Calculated properties

DFT (r2SCAN) predicts that CoMnGaCrN4 (P4/nmm) (remark: the magnetic order is undecided) has a magnetic moment per atom of 0.0 μB/atom.
r2SCAN+rVV10 gives GeMo$_{2}$O$_{7}$ (P2$_{1}$) a density of 5.90 g cm⁻³, an energy above the convex hull of competing phases of 76 meV per atom, a cohesive energy of 5.59 eV/atom and an electronic density of states at the Fermi level N(E$_{F}$) of 0.12 per eV per atom.
DFT (r2SCAN) predicts that lithium tantalum tungsten nitride (LiTaWN$_{4}$) (P$\bar{1}$) has a magnetic moment per atom of 0.0 μB/atom.
DFT (r2SCAN) gives ZrGeSiO$_{6}$ (P312) an atomic volume of 10 Å³ per atom.
r2SCAN+U predicts that nickel titanium molybdenum oxide (NiTiMoO$_{6}$) (C2/c) has a computed direct band gap of 2.28 eV.
DFT (r2SCAN) predicts that ScNi2Pd4 (Pmma) has a density of 9.86 g cm⁻³, an energy above the convex hull of competing phases of 39 meV per atom, a cohesive energy of 4.72 eV/atom and an electronic density of states at the Fermi level N(E$_{F}$) of 0.60 per eV per atom.
DFT (r2SCAN) predicts that manganese iridium boride (MnIrB) (P$\bar{6}$2m) has a magnetic moment per atom of 0.0 μB/atom.
DFT (r2SCAN) gives zirconium molybdenum cobalt silicide (Zr$_{3}$Mo$_{2}$Co$_{2}$Si$_{2}$) (P$\bar{6}$m2) (remark: the magnetic order is undecided) a max. atomic moment of 1.89 μ_B, a magnetization of 0.28 T, a magnitude of the spin polarization at the Fermi level of 22 % and an E(lowest non-FM order) − E(FM) of 2 meV per magnetic atom.
r2SCAN+rVV10 predicts that ruthenium silver arsenide (Ru$_{2}$Ag$_{3}$As$_{5}$) (I4/mmm) has a ΔH$_{f}$ of 0.0 eV/atom.
DFT (r2SCAN) predicts that cobalt manganese oxide (Co$_{3}$MnO$_{8}$) (Cmmm) has a max. atomic moment of 2.34 μ_B, a magnetization of 0.00 T, a magnitude of the spin polarization at the Fermi level of 100 % and an E(lowest non-FM order) − E(FM) of -38 meV per magnetic atom.
DFT (r2SCAN) gives Pd$_{3}$Ge$_{2}$O$_{5}$ (Cmmm) a ΔH$_{f}$ of -1.0 eV/atom.
r2SCAN+rVV10 predicts that titanium tin oxide (Ti$_{2}$SnO$_{5}$) (P2$_{1}$/c) has a density of 4.94 g cm⁻³, an energy above the convex hull of competing phases of 32 meV per atom and a cohesive energy of 6.31 eV/atom.
HSEsol gives Zn$_{2}$Cs$_{2}$Sb$_{4}$Te$_{9}$ (C2/m) a computed electronic band gap of 0.9 eV.
r2SCAN+rVV10 predicts that BeAl2Sn2N4 (P21/m) has a density of 5.10 g cm⁻³, an energy above the convex hull of competing phases of 75 meV per atom, a cohesive energy of 5.08 eV/atom and an electronic density of states at the Fermi level N(E$_{F}$) of 0.04 per eV per atom.
DFT (r2SCAN) predicts that W6Mn23 (Fm-3m) (no spin) has a ΔH$_{f}$ of 0.4 eV/atom.
r2SCAN+rVV10 predicts that Ag4CoS3 (Pc) has an atomic volume of 18 Å³ per atom.
DFT (r2SCAN) gives Fe3N3H2 (Cmcm) a density of 4.47 g cm⁻³, an energy above the convex hull of competing phases of 116 meV per atom and a cohesive energy of 4.22 eV/atom.
a learned potential, on a structure that the potential relaxed and DFT didn't gives LaY2AlO6 (P21) an equilibrium volume V$_{0}$ from ML force field relaxation only (no DFT relaxation) of 14.01 Å³ per atom, a ΔE$_{f}$ with both energy and relaxation from an ML potential instead of DFT of -3.810 eV/atom and an energy relative to competing phases from a machine-learning potential, on a geometry optimized with the potential but not with DFT of 65 meV per atom.
DFT (r2SCAN) gives sodium cobalt carbide (NaCoC) (Cmce) an atomic volume of 14 Å³ per atom.
r2SCAN+rVV10 predicts that Ru$_{2}$SiO$_{7}$ (I$\bar{4}$m2) has a density of 5.06 g cm⁻³, an energy above the convex hull of competing phases of 195 meV per atom and a cohesive energy of 5.29 eV/atom.
DFT (r2SCAN) predicts that a (331) slab of cubic calcium difluoride has a surface energy σ of 0.7 J/m². In experiments on CaF2 (Fm-3m), the surface energy is 0.45 J/m² (experimental).
r2SCAN+rVV10 gives BaLaNbO5 (P21/c) a ΔH$_{f}$ of -3.4 eV/atom.
DFT (r2SCAN) gives Hf$_{2}$GeO$_{2}$ (P6$_{3}$/mmc) a magnetic moment per atom of 0.0 μB/atom.
r2SCAN+rVV10 gives Sc$_{3}$BSe$_{6}$ (P1) an atomic volume of 23 Å³ per atom.
DFT (r2SCAN) predicts that copper germanide (Cu$_{9}$Ge) (P2$_{1}$/m) has a density of 9.09 g cm⁻³, an energy above the convex hull of competing phases of 5 meV per atom, a cohesive energy of 3.89 eV/atom and an electronic density of states at the Fermi level N(E$_{F}$) of 0.26 per eV per atom.
DFT (r2SCAN) predicts that potassium chromium manganese hydride (K$_{2}$CrMnH$_{7}$) (Pca2$_{1}$) has a max. atomic moment of 3.32 μ_B, a magnetization of 0.00 T and an E(lowest non-FM order) − E(FM) of -105 meV per magnetic atom.
DFT (r2SCAN) gives CoZn2In (Cmmm) a ΔH$_{f}$ of 0.0 eV/atom.
DFT (r2SCAN) predicts that calcium ruthenium iridium boride (Ca$_{2}$Ru$_{3}$Ir$_{2}$B$_{4}$) (Fmmm) has a shear modulus of 84 GPa and a Young's modulus E of 217 GPa.
r2SCAN+rVV10 predicts that iron aluminum antimonide (FeAlSb) (P4/mbm) has a ΔH$_{f}$ of 0.0 eV/atom.
DFT (r2SCAN) predicts that intermetallic FeNi$_{3}$ (I4/mmm) has a magnetic moment per atom of 1.3 μB/atom. Measurements on FeNi3 (Pm-3m) find a saturation moment per atom of 1.183 μB (magnetic induction).
DFT (r2SCAN) predicts that lithium zinc nickel oxide (Li$_{8}$Zn$_{2}$Ni$_{6}$O$_{15}$) (I4/mmm) has a density of 5.04 g cm⁻³, an energy above the convex hull of competing phases of 55 meV per atom, a cohesive energy of 4.33 eV/atom and an electronic density of states at the Fermi level N(E$_{F}$) of 0.16 per eV per atom.
DFT (r2SCAN) predicts that Zr2RuO6 (I4/mmm) has a density of 6.99 g cm⁻³, an energy above the convex hull of competing phases of 207 meV per atom and a cohesive energy of 6.54 eV/atom.